Simulation summary

At the HSE06 level, Rb₂PdO₂ (No. 71) shows a theoretical bandgap energy of 3.00 eV.
Experiment gives HfTiO4 (orthorhombic, Pbcn) a refractive index of 2.08 (film, at 550 nm, as deposited, XPS Hf:Ti 0.48:0.52). According to HSE06+BSE, HfTiO₄ (hafnium titanate) (No. 13) (on the lattice of HfZrO4) has a binding energy of the lowest zero-momentum exciton of 0.575 eV, a spectral position of the lowest-energy bright exciton of 3.646 eV and a 589 nm refractive index with excitonic contributions included of 2.358.
In experiments on RuAl (Pm-3m), a = 2.992 Å (diffraction) and the density is 7.87 g/cm³ (CsCl type (B2), theoretical density). According to r²SCAN, B2 RuAl (Pm-3m) has an a-axis lattice constant of 2.982 Å, a theoretical density of 8.021 g/cm3, a ⟨dNN⟩ of 2.582 Å, a shortest Al–X distance (X in the first shell) of 2.582 Å and a maximum first-shell bond length around aluminum of 2.582 Å.
According to PBEsol, RbNaS (No. 129) (remark: without LO-TO splitting) has an ω_max(Γ) of 221 cm-1.